Simulation summary

orthorhombic Hf2MgO5 (No. 63) was studied in LDA, where its calculated Eg equals 4.78 eV.

tetragonal In5LiS4Se4 (No. 111) (+2% uniaxial strain along [110]) was studied in DD-RSH-CAM, where its calculated Eg equals 2.34 eV.

Within HSE06, TiCu3Al8 (C222) (at 6 GPa) is found to have a calculated Eg of 0.00 eV.

Within PBEsol, orthorhombic CeNi (No. 63) is found to have a calculated Eg of 0.00 eV. In the lab, it shows a band gap of 0 eV (a metal, no gap).

Within r2SCAN+D3(BJ), trigonal S8TiVZr2 (No. 164) (at 2 GPa) is found to have a calculated Eg of 0.00 eV.

Within r2SCAN+D3(BJ), C2H6N10O2 (P-1) is found to have a calculated Eg of 3.56 eV.

triclinic O11Sc2Si4 (No. 2) (-0.8% uniaxial strain along [100]) was studied in LDA, where its calculated Eg equals 3.95 eV.

O2PdRh delafossite (-2.4% uniaxial strain along [0001]) was studied in SOGGA, where its calculated Eg equals 0.00 eV. When unstrained O2PdRh (R-3m) is measured, the band gap is 0 eV (metallic, no gap).

Within HSE06, rock-salt cadmium telluride (+0.75% biaxial strain in the (111) plane) is found to have a calculated Eg of 0.00 eV. In experiments on unstrained CdTe (zincblende, F-43m), the band gap is 1.43 eV (298 K).

Within WC, tetragonal Cu9GeIn2 (No. 123) is found to have a calculated Eg of 0.00 eV.

orthorhombic Cd3S3Se2Sn2 (No. 44) was studied in HSE06, where its calculated Eg equals 1.24 eV.

Within PBEsol, RbNaCuP (P21/m) is found to have a calculated Eg of 0.82 eV.